Crystal, Symmetry, Case, observed, Method, Result
orthorhombic Cu2Pt, Immm, -, -, GGA-PBE, lattice constant a 2.732 angstrom; b-axis lattice constant 3.679 angstrom; lattice constant c 7.964 angstrom; mass density 13.37 g/cm³; average nearest-neighbour interatomic distance 2.636 angstrom; shortest interatomic contact 2.634 angstrom
AgCu2Sn, P21/m, -, -, GGA-PBE, lattice constant a 4.995 angstrom; b-axis lattice constant 4.493 angstrom; lattice constant c 5.807 angstrom; mass density 9.018 g/cm³; average nearest-neighbour interatomic distance 2.688 angstrom; β (conventional cell) 91.66 °
cubic Ni2SiO4, Fd-3m, -, "a = 8.044 Å (single crystal, 296 K, single-crystal X-ray diffraction at 23 C)", GGA-PBE, lattice constant a 8.124 angstrom
A15 V3Si, -, -, a = 4.712 Å, r²SCAN, lattice constant a 4.682 angstrom
trigonal Sn2MgSSe2, P-3m1, -, -, r²SCAN, lattice constant a 4.088 angstrom; lattice constant c 10.08 angstrom
monoclinic ScYCl2, P2/m, -, -, PBE+D3(BJ), lattice constant a 6.074 angstrom; b-axis lattice constant 3.584 angstrom; lattice constant c 9.275 angstrom; mass density 3.435 g/cm³; average nearest-neighbour interatomic distance 2.593 angstrom; β (conventional cell) 101.3 °
triclinic Ga3As2Bi, P1, "Al substitutional on Ga (AlGa) (site 5 of 6), 1 in 12", -, GGA-PBE, lattice constant a 4.224 angstrom; b-axis lattice constant 7.361 angstrom; lattice constant c 11.18 angstrom; average of the 4 shortest interatomic distances from the doping site 2.621 angstrom; relative change in mean atomic volume -0.097 %
monoclinic V2CoO6, C2/m, -, "a = 9.254, b = 3.505, c = 6.621 Å (295 K, powder XRD, on the paper's own axes)", GGA-PBEsol, lattice constant a 9.827 angstrom; b-axis lattice constant 3.260 angstrom; lattice constant c 6.963 angstrom
monoclinic Sn2Si3, C2/m, "Sb substitutional on Sn (SbSn) (next to 1 Si and 3 Sn), 1 in 12", -, GGA-PBEsol, lattice constant a 7.160 angstrom; b-axis lattice constant 4.133 angstrom; lattice constant c 17.27 angstrom; average of the 4 shortest interatomic distances from the doping site 2.717 angstrom; relative change in mean atomic volume 0.112 %
trigonal Al2NP, P3m1, "O substitutional on N (ON), 1 in 9", -, LDA, lattice constant a 3.474 angstrom; lattice constant c 5.680 angstrom; average of the 4 shortest interatomic distances from the doping site 2.157 angstrom; relative change in mean atomic volume 1.679 %
hexagonal GaInS2, P-6m2, "P substitutional on S (PS) (next to 3 Ga), 25% P", -, PBE+D3(BJ), lattice constant a 3.792 angstrom; lattice constant c 15.37 angstrom; average of the 3 shortest interatomic distances from the doping site 2.296 angstrom; relative change in mean atomic volume 0.421 %
C54 TiSi2, Fddd, -, "a = 4.8, b = 8.268, c = 8.552 Å (diffraction, on the paper's own axes), density = 4 g/cm³ (300 K)", GGA-PBE, lattice constant a 4.803 angstrom; b-axis lattice constant 8.255 angstrom; lattice constant c 8.573 angstrom; mass density 4.066 g/cm³; average nearest-neighbour interatomic distance 2.543 angstrom; shortest interatomic contact 2.535 angstrom
hexagonal AuMg3, P63/mmc, -, "a = 4.64, c = 8.46 Å (DO18)", GGA-PBEsol, lattice constant a 4.646 angstrom; lattice constant c 8.495 angstrom; mass density 5.644 g/cm³; average nearest-neighbour interatomic distance 2.729 angstrom; shortest interatomic contact 2.682 angstrom
orthorhombic HfGeO4, F222, -, -, GGA-PBE, lattice constant a 5.446 angstrom; b-axis lattice constant 5.448 angstrom; lattice constant c 10.20 angstrom; mass density 6.913 g/cm³; average nearest-neighbour interatomic distance 1.950 angstrom; mean interatomic distance between germanium and its 6 nearest neighbouring atoms 1.948 angstrom
TiFeS2, P-3m1, -, -, GGA-PBE, lattice constant a 3.352 angstrom; lattice constant c 5.970 angstrom; mass density 4.796 g/cm³; average nearest-neighbour interatomic distance 2.433 angstrom; mean interatomic distance between titanium and its 6 nearest neighbouring atoms 2.467 angstrom
InBP2, P3m1, "Si substituting for In, 11.1% Si", -, GGA-PBE, lattice constant a 3.629 angstrom; lattice constant c 6.306 angstrom; average of the 4 shortest interatomic distances from the doping site 2.263 angstrom; relative change in mean atomic volume -2.090 %
ilmenite-type TiCoO3, -, -, "a = 5.06, c = 13.892 Å (single crystal, 100 K, single-crystal X-ray diffraction), density = 4.986 g/cm³ (X-ray)", GGA-PBE, lattice constant a 5.050 angstrom; lattice constant c 14.00 angstrom; mass density 4.987 g/cm³; average nearest-neighbour interatomic distance 1.915 angstrom; mean interatomic distance between cobalt and its 6 nearest neighbouring atoms 2.092 angstrom
hexagonal MoW3S8, P-6m2, "Bi substitutional on S (BiS) (site 1 of 4), 1 in 24", -, rVV10, lattice constant a 3.220 angstrom; lattice constant c 25.45 angstrom; average of the 3 shortest interatomic distances from the doping site 2.942 angstrom; relative change in mean atomic volume 2.421 %
B2 PdMn, Pm-3m, -, "a = 3.16 Å (β, CsCl type, approximate)", GGA-PBEsol, lattice constant a 3.069 angstrom; mass density 9.267 g/cm³; average nearest-neighbour interatomic distance 2.658 angstrom; mean interatomic distance between palladium and its 8 nearest neighbouring atoms 2.658 angstrom
orthorhombic Co2Fe5, Fmmm, "Zn substitutional on Co (ZnCo), 25% Zn", -, GGA-PBE, lattice constant a 2.863 angstrom; b-axis lattice constant 4.026 angstrom; lattice constant c 28.22 angstrom; average of the 8 shortest interatomic distances from the doping site 2.504 angstrom; relative change in mean atomic volume 1.030 %
AgCuAl2O4, P-6m2, -, -, GGA-PBE, lattice constant a 2.901 angstrom; lattice constant c 11.88 angstrom
fluorite CdF2, -, -, "a = 5.388 Å (cubic), density = 6.33 g/cm³ (298 K)", GGA-PBE, lattice constant a 5.481 angstrom; mass density 6.066 g/cm³; average nearest-neighbour interatomic distance 2.374 angstrom; shortest interatomic contact 2.374 angstrom
monoclinic Zn5Mg3O8, Pm, -, -, GGA-PBEsol, lattice constant a 7.639 angstrom; b-axis lattice constant 3.261 angstrom; lattice constant c 7.640 angstrom
MoAs2, I4/mmm, -, -, PBE+D3(BJ), lattice constant a 3.350 angstrom; lattice constant c 8.396 angstrom
orthorhombic AuCoSi2, Pmn21, -, -, GGA-PBEsol, lattice constant a 3.476 angstrom; b-axis lattice constant 5.432 angstrom; lattice constant c 5.852 angstrom
Hf3S4Se2, -, two-dimensional structure, -, GGA-PBEsol, lattice constant a 3.641 angstrom; b-axis lattice constant 18.90 angstrom; distance between the outermost atomic planes 3.227 angstrom
rhombohedral ZrHfC2, R-3m, "P substitutional on C (PC), 1 in 14", -, GGA-PBEsol, lattice constant a 3.311 angstrom; lattice constant c 16.22 angstrom; average of the 6 shortest interatomic distances from the doping site 2.462 angstrom; relative change in mean atomic volume 2.940 %
rhombohedral GeSi7, R3, "Al substitutional on Si (AlSi) (site 1 of 3), under -1.5% of biaxial strain in the (0001) plane ({111} on the underlying cubic axes), 1 in 28", -, GGA-PBEsol, lattice constant a 9.270 angstrom; lattice constant c 5.794 angstrom; average of the 4 shortest interatomic distances from the doping site 2.469 angstrom; relative change in mean atomic volume -0.126 %
trirutile Ta2MgO6, -, "Zr substitutional on Ta (ZrTa), 12.5% Zr", -, GGA-PBEsol, lattice constant a 4.743 angstrom; lattice constant c 9.239 angstrom; average of the 6 shortest interatomic distances from the doping site 2.079 angstrom; relative change in mean atomic volume 1.271 %
WC-type MoP, -, -, "a = 3.23, c = 3.207 Å (WC type, hexagonal), density = 7.34 g/cm³ (hexagonal, 298 K)", GGA-PBE, lattice constant a 3.244 angstrom; lattice constant c 3.194 angstrom; mass density 7.240 g/cm³; average nearest-neighbour interatomic distance 2.461 angstrom; shortest interatomic contact 2.461 angstrom
monoclinic SiSe2, C2/c, "S substitutional on Se (SSe), 1 in 24", -, r2SCAN+D3(BJ), lattice constant a 11.30 angstrom; b-axis lattice constant 5.920 angstrom; lattice constant c 5.824 angstrom; average of the 2 shortest interatomic distances from the doping site 2.140 angstrom; relative change in mean atomic volume -0.519 %
cubic Co4ZrSc, F-43m, -, -, GGA-PBEsol, lattice constant a 6.766 angstrom